Computed values

With DFT (LDA), we obtain for an ordered ZnS0.5Se0.5(11-20) slab (R3m) (7.9 Å film) a VBM depth below vacuum of 6.0 eV.

With r²SCAN+rVV10, we obtain for a two-dimensional crystal of GeBiSbSe4 (R3m) (1 layer) (remark: doubtful) a VBM depth below vacuum of 5.9 eV.

Calculations on a beta-Si3N4(0001) slab (7.3 Å film) with optB88-vdW yield a VBM depth below vacuum of 6.0 eV.

With PBE+D3(BJ), we obtain for a two-dimensional crystal of As2Se3 (P2_1/c) (2 layers) a VBM depth below vacuum of 5.1 eV.

With DFT-PBE, we obtain for a zinc-blende ZnS(110) slab (3.8 Å film) a VBM depth below vacuum of 6.0 eV. Measurements on the (110) surface of ZnS (F-43m) find an ionisation energy of 7.5 eV ((110) face, photoemission).

With r²SCAN+D4, we obtain for the (010) surface of CsNC (Amm2) (8.6 Å film) a VBM depth below vacuum of 6.0 eV.

Calculations on the (001) surface of BaH2 (Pnma) (3.9 Å film) with HSEsol yield a VBM depth below vacuum of 4.4 eV.

Calculations on the (11-20) surface of InGaAlSb3 (P3m1) (8.9 Å film) with DFT-HSE06 yield a VBM depth below vacuum of 5.1 eV.

Calculations on a LiSbTe2(100) slab (P-42_1m) (14.6 Å film) with DFT-HSE06 yield a VBM depth below vacuum of 5.1 eV.

With r²SCAN+D3(BJ), we obtain for a two-dimensional crystal of Bi5SbTe9 (Cm) (1 layer) a VBM depth below vacuum of 5.4 eV.

With HSE06@PBE, we obtain for a SrCsCl3(110) slab (Cmcm) (12.4 Å film) a VBM depth below vacuum of 7.7 eV.

With PBEsol+D3(BJ), we obtain for a two-dimensional crystal of CdI2-type MgBr2 (2 layers) a VBM depth below vacuum of 7.1 eV.